With PET-OMAD-S (machine-learned potential), we obtain for monoclinic BiSb₃O₈ (C2, no. 5) ((001) biaxial strain, ε = +1%) a volume of 13.0 Å^3/atom.

Calculations on monoclinic ordered Ge₀.₁₂₅Si₀.₈₇₅ (Cm, no. 8) ((001) biaxial strain, ε = -1.6%) with Tersoff (force field) yield a volume of 19.9 Å^3/atom.

Calculations on tetragonal Pd₂La₂O₅ (P4₂/m, no. 84) with CHGNet 0.3.0 (machine-learned potential) yield a volume of 14.4 Å^3/atom. Measurements on it find a volume of 14.05 Å³/atom (diffraction).

With SOGGA, we obtain for orthorhombic Ga₂NSb (Pmc2₁, no. 26) (at p = 2 GPa) a volume of 17.9 Å^3/atom.

With DFT (PBEsol), we obtain for monoclinic In₆Sb₃Te₂Se (C2/m, no. 12) a volume of 27.4 Å^3/atom.

With DFT-LDA, we obtain for tetragonal CuAu₂ (I4/mmm, no. 139) a volume of 14.8 Å^3/atom.

With DFT-LDA, we obtain for tetragonal TaScO₄ (I4₁/a, no. 88) a volume of 10.3 Å^3/atom.

With optB86b-vdW, we obtain for orthorhombic Cl (Cmce, no. 64) a volume of 25.2 Å^3/atom. In the lab, Cl (Cmce) shows a volume of 27.53 Å³/atom (22 K, diffraction).

With WC, we obtain for rhombohedral InPd (R-3m, no. 166) a volume of 17.5 Å^3/atom.

Calculations on tetragonal Sn₄CdTe₅ (I4, no. 79) with vdW-DF3-opt1 yield a volume of 30.9 Å^3/atom.

Calculations on In3B2As5 (Imm2) with r2SCAN meta-GGA yield a volume of 21.7 Å^3/atom.

Calculations on BaMg2SbBi (P3m1) with WC yield a volume of 32.6 Å^3/atom.